First-principles data

Q: What does r²SCAN give for Cu2RuO6 in P-1?
A: The average volume per atom is 11.1 Å³ per atom.

Q: What does r²SCAN give for Fe3Si5 in P-4n2?
A: The average volume per atom is 11.7 Å³ per atom.

Task: estimate the r²SCAN+rVV10 result for Bi in R-3.
Answer: average volume per atom 37.0 Å³ per atom
As measured, Bi (R-3m) has a volume of 35.38 Å³/atom (diffraction).

Task: estimate the r²SCAN+rVV10 result for BaGe2 in P-3m1.
Answer: average volume per atom 27.5 Å³ per atom
In the lab, BaGe2 (I41/amd) shows a volume of 27.76 Å³/atom (diffraction).

Task: estimate the r²SCAN+U result for Li3Ni10Mn2O16 in P2221.
Answer: average volume per atom 9.1 Å³ per atom

Task: estimate the r²SCAN result for hexagonal perovskite CsMgCl3.
Answer: average volume per atom 28.6 Å³ per atom

Q: What does r²SCAN give for ZnGa2SiN4 in Pmn21?
A: The average volume per atom is 10.8 Å³ per atom.

Q: What does HSEsol give for ThCuAsSe in P21/c?
A: The average volume per atom is 21.1 Å³ per atom.

Q: What does r²SCAN give for BaHf2O5 in C2/m?
A: The average volume per atom is 14.3 Å³ per atom.

Task: estimate the r²SCAN result for LuGa3O6 in Pna21.
Answer: average volume per atom 11.3 Å³ per atom

Q: What does r²SCAN+rVV10 give for MgRu3Sb3 in Ia-3d?
A: The average volume per atom is 17.8 Å³ per atom.

Q: What does r²SCAN give for Ta2O5 in C2/m?
A: The average volume per atom is 13.8 Å³ per atom.
Measurements on Ta2O5 (Pmmm) find a volume of 12.73 Å³/atom (diffraction).

Task: estimate the r²SCAN+rVV10 result for Mn2VTe5 in P1.
Answer: average volume per atom 25.8 Å³ per atom

Task: estimate the r²SCAN result for TiWSn2 in P-3m1.
Answer: average volume per atom 24.1 Å³ per atom

Q: What does r²SCAN+rVV10 give for VSb in Cmcm?
A: The average volume per atom is 20.8 Å³ per atom.

Task: estimate the r²SCAN result for FeCoAl3 in R3m.
Answer: average volume per atom 12.6 Å³ per atom

Task: estimate the r²SCAN result for InGe3N3 in P63mc.
Answer: average volume per atom 14.0 Å³ per atom

Q: What does r²SCAN give for MgSc2O4 in Cmc21?
A: The average volume per atom is 10.5 Å³ per atom.

Task: estimate the r²SCAN result for SrGaO in P21/m.
Answer: average volume per atom 17.6 Å³ per atom

Task: estimate the LDA result for Sc3Co2Pd4Sn3 in I4/mmm.
Answer: average volume per atom 15.7 Å³ per atom

Task: estimate the r²SCAN result for Au5B3O12 in Pccm (treated as non-magnetic).
Answer: average volume per atom 12.1 Å³ per atom

Q: What does r²SCAN give for LaV2Cu2 in Pmmm?
A: The average volume per atom is 18.4 Å³ per atom.

Task: estimate the r²SCAN+U+rVV10 result for MnFe6In4GaO18 in Pnnm.
Answer: average volume per atom 11.3 Å³ per atom

Task: estimate the r²SCAN result for CuMgMo2N3 in Pc.
Answer: average volume per atom 10.2 Å³ per atom